Computed values

formula, space group, system, functional, remark, result, measured
Rh-Ni-Cu compound Rh3Ni2Cu, #156, -, LDA, doubtful: it includes the strain energy of another functional's geometry, formation energy 0.13 eV per atom, -
Co3GeSi, #63, ε_biax = -1.6% in the (001) plane, PBEsol, -, calculated band gap 0.00 eV, -
A15 tungsten, -, uniaxially strained by -1% along [110], PET-OMat-S (machine-learned potential), -, volume 16.4 Å³ per atom, unstrained W (Pm-3n): volume 16.42 Å³/atom (diffraction)
Ru4Rh2NiAl7, C2/m, at 6 GPa, HISS, -, calculated band gap 0.00 eV, -
niobium diphosphide (NbP2), #191, -, MS2, -, volume 14.7 Å³ per atom, -
BaSrCeFeO6, #216, -, r²SCAN, -, magnetic moment 0.20 μB per atom, -
Mo-Ir-Rh-Cu compound Mo4IrRhCu2, #123, ε_biax = -4.5% in the (001) plane, HSE06, -, "energy relative to the unstrained cell 94.00 meV/atom; mean in-plane stress, positive in tension -26.53 GPa", -
NiCu6Ge (nickel copper germanide), #187, in the PdCu6Ge lattice, r²SCAN, -, mean distance to the nearest neighbour 2.572 Å; mean distance from the Ni site to its 12 nearest neighbours 2.593 Å, -
NaYIn2I6 (sodium yttrium indium iodide), #146, -, HSE06, -, calculated smallest direct gap 3.590 eV; hole mass (harmonic mean over directions) 1.609 m_e, -
Fr2KScCl6 (francium potassium scandium chloride), #225, in the Fr2KAlCl6 lattice, HSE06, -, mean distance to the nearest neighbour 2.784 Å; mean distance from the Sc site to its 6 nearest neighbours 2.468 Å, -
SnCd2HgS4 (tin cadmium mercury sulfide), #121, -, PBEsol, doubtful, electron effective mass 0.91 electron masses, -
Mo-Ru-Al compound MoRuAl, #187, -, r²SCAN+rVV10, -, formation energy -0.14 eV per atom, -
CaRhCoP2 (calcium rhodium cobalt phosphide), #119, ε_biax = -0.75% in the (100) plane, PBEsol, -, magnetic moment 0.10 μB per atom, -
Co2AlSi (cobalt aluminum silicide), #225, AFM stacking of FM (001) layers, PBEsol, -, magnetic moment 0.00 μB per atom, -
LuScH2Br4, #187, -, MS0, -, calculated band gap 3.32 eV, -
Ta-Ru-Al compound TaRu4Al3, #65, -, r²SCAN, -, density 9.939 g/cm³; mean distance to the nearest neighbour 2.603 Å; lattice constant a 6.050 Å; lattice constant b 12.17 Å; lattice constant c 6.049 Å; mean distance from the Ta site to its 8 nearest neighbours 2.651 Å, -
3R graphite (carbon), -, uniaxially strained by -1.5% along [11-20], optB88-vdW, -, volume 8.6 Å³ per atom, unstrained C (R-3m): volume 8.74 Å³/atom (diffraction)
W2S3Te, -, ultrathin sheet, LDA (VWN), -, electron effective mass 0.40 electron masses, -
NbSTe, #8, -, rVV10, -, density of states within about 0.4 eV of the Fermi level 0.727 states/eV per atom, -
Mg3Zn3P4, P-43m, -, MACE-MPA-0 (machine-learned potential), without LO-TO splitting, highest zone-center phonon 308 cm⁻¹, -
CoCu3, Pmmn, -, EAM (force field), not the ground state, bulk modulus 132 GPa, -
Co2PdSe4, P1, P1 order, SOGGA, -, calculated band gap 0.00 eV, -
iron vanadate (FeVO4), #12, -, SevenNet-l3i5 (machine-learned potential), not the ground state; without LO-TO splitting, highest zone-center phonon 876 cm⁻¹, -
niobium monotelluride (NbTe), #194, -, PET-OMat-S (machine-learned potential), -, volume 24.1 Å³ per atom, -